Simulation summary

According to CAM-B3LYP, Ga₃Al₂BAs₆ in P3m1 ((0001)-plane biaxial strain: +0.8%) has a theoretical lowest direct bandgap of 3.252 eV, an energy relative to the unstrained structure of 1.616 meV atom⁻¹ and a mean in-plane stress σ∥ (positive = tensile) of 1.492 GPa.

According to BLYP, L12 Fe₃Ge ((001)-plane biaxial strain: -0.8%) has a magnetic moment per atom of 1.61 μB per atom. Measurements on unstrained Fe3Ge (cubic, Pm-3m) find a saturation moment per atom of 1.65 μB.

At the r2SCANh level, 3R-gallium monoselenide shows a theoretical lowest direct bandgap of 1.940 eV. In experiments on it, the band gap is 2.01 eV (295 K, photoluminescence peak).

According to HSE, YAgS₂ in C2 has a theoretical energy gap of 2.24 eV.

At the optB86b-vdW level, Pb₃CdSTe₃ in Amm2 shows a theoretical energy gap of 0.71 eV.

At the HSE level, Sr₂FeAgO₆ in R3̄ shows a N(E) within ~0.2 eV of EF of 0.176 states/eV per atom, a spin polarization P close to the Fermi level of -8.48 % and a largest local magnetic moment (spin contribution) of 3.152 Bohr magnetons.

According to GGA-PBEsol, AlNbO4 in P2/c (remark: without LO-TO splitting) has a highest Γ-point phonon frequency of 828 cm^-1.

At the r²SCAN level, AgCaAsO₄ in I4̄ shows an effective mass of electrons of 0.46 m_e.

At the LDA level, MgLaAgSiGe in C2221 shows a N(E) within ~0.4 eV of EF of 0.413 states/eV per atom and a formation energy referenced to the I4̄m2 phases of MgLaAgSi₂ and MgLaAgGe₂ of 1.633 meV atom⁻¹.

At the HSE level, Y₃CuSnS₇ in P6₃ shows a theoretical lowest direct bandgap of 2.599 eV.

According to WC, In₇N₃As₃Sb in Imm2 has a N(E) within ~0.4 eV of EF of 0.158 states/eV per atom.

At the SevenNet-l3i5 (machine-learned potential) level, W₂Nb₂Te₅Se₃ in Pm (remark: doubtful: it includes the strain energy of another functional's geometry) shows an E_form of -0.42 eV per atom.

According to r²SCAN, Ra₂MgCaSe₄ in P2/m (at the lattice parameters of Ba₂MgCaSe₄) (remark: without LO-TO splitting) has a highest Γ-point phonon frequency of 225 cm^-1.

At the r²SCAN level, Be2CdZn2S5 in R3m (+3% biaxial strain in the (11-20) plane, other dimensions held) shows a lowest optical-branch frequency at the BZ center (negative for an imaginary mode) of 44.89 cm^-1.

According to GGA-PBEsol, cubic spinel trigermanium tetranitride (under uniaxial strain of +1% in the [001] direction) has a lowest optical-branch frequency at the BZ center (negative for an imaginary mode) of 145.8 cm^-1.

According to r²SCAN, Mg₂BeS₃ in Cc has an atomic volume of 19.6 Å^3/atom.

At the r²SCAN level, Ca₂Cd₃Se₄Te in Cm shows an E_form of -1.24 eV per atom.

According to r²SCAN, Cs₂Ca₂AsSb in P4mm has a total (electronic + ionic) dielectric constant of 10.9.

At the GGA-PBEsol level, Ca2Pt2Cd in Immm shows an E_form of -0.79 eV per atom.

According to HSE, Cu2CdGeSe3Te in Cm (-0.5% uniaxial strain along [010]) has an atomic volume of 24.7 Å^3/atom.

At the PET-MAD-S 1.6 (machine-learned potential) level, AgAuAl₂O₄ in P6̄m2 (at a pressure of 2.5 GPa) shows an orientation-averaged phonon thermal conductivity at room temperature of 42.00 W m-1 K-1, a κ_lat ⊥ c at room temperature of 48.94 W m-1 K-1, a c-axis κ_lat at room temperature of 28.14 W m-1 K-1 and an average κL at room temperature (isotopically pure) of 42.34 W m-1 K-1.

At the HSE level, TiAuGa in F4̄3m ((001) biaxial strain, ε∥ = -3.6%, ε⊥ = 0) shows a theoretical energy gap of 1.01 eV.

At the GGA-PBEsol level, Mg₃BeO₄ in Cm shows a harmonic average of the effective mass of holes over crystal directions of 1.121 m_e and a highest phonon frequency at q = 0 for the cell used in the calculation of 717.3 cm^-1.

At the PET-OMat-S (machine-learned potential) level, Hf₂RuZn in P4/mmm shows a stiffness matrix element C44 of 62.63 GPa, a Poisson's ratio (Voigt–Reuss–Hill average) of 0.321, a longitudinal acoustic velocity (polycrystalline average) of 4.203 km/s, a transverse sound velocity vt of the polycrystalline aggregate of 2.157 km/s and an elastic Debye temperature θD of 276.7 K.

At the PBEsol+DMFT level, MnZnSi in I4/mmm shows a theoretical energy gap of 0.00 eV.

At the LDA level, SrPdCuGe2 in I-4m2 (remark: without LO-TO splitting) shows a highest Γ-point phonon frequency of 227 cm^-1.

At the GGA-PBEsol level, SrCaGe₂TeS₃ in Pm shows a K0 of 36 GPa.

At the GGA-PBEsol level, TaMoAs2 in Imm2 shows a transverse sound velocity vt of the polycrystalline aggregate of 3.093 km/s and an elastic Debye temperature θD of 403.2 K.

According to DD-RSH-CAM, AuCd₂AlS₄ in I4̄2m has a theoretical lowest direct bandgap of 2.281 eV.

According to AM05, LiZnNO₄ in I4̄ has a theoretical lowest direct bandgap of 5.171 eV.

According to GGA-PBEsol, BeZnSi2SbP3 in P1 has a harmonic average of the effective mass of holes over crystal directions of 0.250 m_e, a Hill-averaged shear modulus GH of 53.70 GPa, an E_VRH of 132.7 GPa, a highest phonon frequency at q = 0 for the cell used in the calculation of 559.5 cm^-1, a formation energy referenced to the I4̄ phases of BeZnSi₂P₄ and BeZnSi₂Sb₄ of 42.36 meV atom⁻¹ and a Poisson's ratio (Voigt–Reuss–Hill average) of 0.235.

At the BEEF-vdW level, AuS₂Cl in C222₁ shows a theoretical energy gap of 1.14 eV.